{"formula": "Na2Zn3O4", "sg": "C2/c", "xc": "HSE06", "theoretical minimum direct energy gap [eV]": 2.85}
{"formula": "calcium orthotellurate", "sg": "R-3", "xc": "HSE06", "theoretical minimum direct energy gap [eV]": 5.39}
{"formula": "magnesium orthovanadate", "sg": "R-3m", "xc": "HSE06", "theoretical minimum direct energy gap [eV]": 5.16, "theoretical density [g/cm³]": 3.53, "decomposition energy ΔEd (compound minus competing phases) [meV/atom]": 20, "measured": "Mg3V2O8 (Cmce): optical gap = 3.85 eV (fundamental absorption boundary, optical absorption); Mg3V2O8 (orthorhombic, Cmce): density = 3.473 g/cm³ (calculated crystallographic density)"}
{"formula": "NdZnSbO", "sg": "P4/nmm", "xc": "HSE06", "remark": "4f levels left out", "theoretical minimum direct energy gap [eV]": 0.86}
{"formula": "cadmium metastannate", "sg": "R3c", "xc": "HSE06", "theoretical minimum direct energy gap [eV]": 2.47, "theoretical E_gap with SO coupling [eV]": 2.46, "measured": "CdSnO3 (Pnma): band gap = 3.0 eV (powder), optical gap = 3.0 eV (at an unstated temperature)"}
{"formula": "Ba8Sr8Y8Al5Si3O37N3", "sg": "P1", "xc": "HSE06", "theoretical minimum direct energy gap [eV]": 4.16, "theoretical E_gap with SO coupling [eV]": 4.16}
{"formula": "BaBi2O6", "sg": "Pnma", "xc": "HSE06", "theoretical minimum direct energy gap [eV]": 1.62, "theoretical E_gap with SO coupling [eV]": 1.65, "theoretical density [g/cm³]": 7.79, "decomposition energy ΔEd (compound minus competing phases) [meV/atom]": 61, "measured": "BaBi2O6 (P-31m): band gap = 2.6 eV (powder, 295 K, diffuse reflectance); BaBi2O6 (P-31m): optical gap = 2.6 eV (diffuse reflectance)"}
{"formula": "CuZn7Al7GeP8S8", "sg": "R3m", "xc": "r²SCANh", "theoretical minimum direct energy gap [eV]": 1.60, "theoretical E_gap with SO coupling [eV]": 1.60, "decomposition energy ΔEd (compound minus competing phases) [meV/atom]": 18}
{"formula": "MgZn2Be3Te6", "sg": "I-42d", "xc": "HSE06", "theoretical minimum direct energy gap [eV]": 2.85}
{"formula": "MgSeO3", "sg": "Pnma", "xc": "HSE06", "theoretical minimum direct energy gap [eV]": 5.93}
{"formula": "BaMgSbF", "sg": "P4/nmm", "xc": "HSE06", "theoretical minimum direct energy gap [eV]": 1.75}
{"formula": "Rb3VSe4", "sg": "Pnma", "xc": "HSE06", "theoretical minimum direct energy gap [eV]": 2.21, "theoretical E_gap with SO coupling [eV]": 2.19}
{"formula": "CuZn2AlP8", "sg": "P21/c", "xc": "HSE06", "theoretical minimum direct energy gap [eV]": 1.11}
{"formula": "GeSi7", "sg": "P-43m", "xc": "HSE06", "theoretical minimum direct energy gap [eV]": 0.96, "theoretical density [g/cm³]": 2.73, "decomposition energy ΔEd (compound minus competing phases) [meV/atom]": 6}
{"formula": "NaCdAlF6", "sg": "P6322", "xc": "HSE06", "theoretical minimum direct energy gap [eV]": 7.39}
{"formula": "BaAl2ZrO6", "sg": "C2/c", "xc": "HSE06", "theoretical minimum direct energy gap [eV]": 6.53}